Calculated properties

With DFT (PBEsol), we obtain for a neutral vacant As site (VAs) (site 2 of 6) in In4Al3As6Sb (Cm, #8) (42-atom cell, μ_i = μ_i(pure element)) an E_form of 2.41 eV.

Calculations on Ga6AlCN6 (C2, #5) (mid pair) with PBEsol0 (remark: doubtful: the run may have ended in a false, metastable or unconverged electronic or spin state) yield a calculated width of the largest electronic gap close to E_F of 2.557 eV, a net magnetic moment of the simulation cell (spin only) of 0.222 μ_B and a maximum local spin moment of 0.134 μ_B.

Calculations on a (101) film of La2PdGa10 (thickness t ≈ 13 Å (ordered-cell indices), In substitution at the outermost Ga sites) with HSE12s yield an electronic DOS in a window of about ±0.2 eV centered on the Fermi energy of 0.267 states/eV per atom.

With optB88-vdW, we obtain for a neutral vacant Ta site (VTa) in HfTa2SnSe8 (P2/m, #10) (36-atom cell, μ_i = μ_i(pure element)) (remark: doubtful: it includes the strain energy of another functional's geometry) an E_form of 4.10 eV.

Calculations on a (100) film of Ti2In5 (about 10 Å thick, with Ga for the outermost In) with HSE12s yield a magnetization M of 0.36 μB/atom.

Calculations on a sheet of PtTe2 (P63mc, #186) (4-layer) with DFT (LDA) yield a vacuum work function of 4.55 eV. Experiment gives PtTe2 (1T, P-3m1) a work function of 4.65 eV (single crystal, (001) face, ultraviolet photoelectron spectroscopy).

With OFR2, we obtain for Br incorporated on the C sublattice (BrC) (5-fold site) in rhombohedral Al4C3 (R-3m, #166) (1/27 substitution) (remark: doubtful: it includes the strain energy of another functional's geometry) a substitution energy of 5.19 eV.

With DFT (PBEsol), we obtain for ordered Ga0.25Al0.75P0.75Sb0.25 (R3m, #160) a bulk elastic modulus of 75 GPa.

Calculations on Sn incorporated on the Ir sublattice (SnIr) in Cu3Au-type NbIr3 (1/24 substitution) with hybrid DFT (HSE06) yield an electronic DOS in a window of about ±0.4 eV centered on the Fermi energy of 0.270 states/eV per atom.

With DFT (PBEsol), we obtain for Pd7CuAs2 (I4/mmm) a lowest q = 0 optical phonon frequency ν_opt (minus sign if imaginary) of 70.49 1/cm.

Calculations on Sn2PbSi3C4Ge2 (P1) with PET-OMat-S (machine-learned potential) yield a Debye temperature from elastic constants of 327.5 K.

Calculations on the (100) face of ScTi2PtN (I4/mcm, #140) (11.4 Å thick film) with hybrid DFT (HSE06) (remark: doubtful: it includes the strain energy of another functional's geometry) yield an E_surf of 2.13 J/m².

With DFT (LDA), we obtain for the (010) face of Si (P21/m, #11) (5.8 Å film with H-terminated surfaces) a conduction band minimum below the vacuum level of 3.16 eV.

With hybrid DFT (HSE06), we obtain for the (110) face of InAsO4 (I41/amd, #141) (9.7 Å thick film) a calculated bandgap of 3.65 eV.

Calculations on In6Ga2Bi (C2/m, #12) with DFT (PBEsol) yield a calculated bandgap of 0.00 eV.

Calculations on In2AlNP2 (P1, #1) with hybrid DFT (HSE06) yield a calculated occupied-unoccupied gap of 0.021 eV.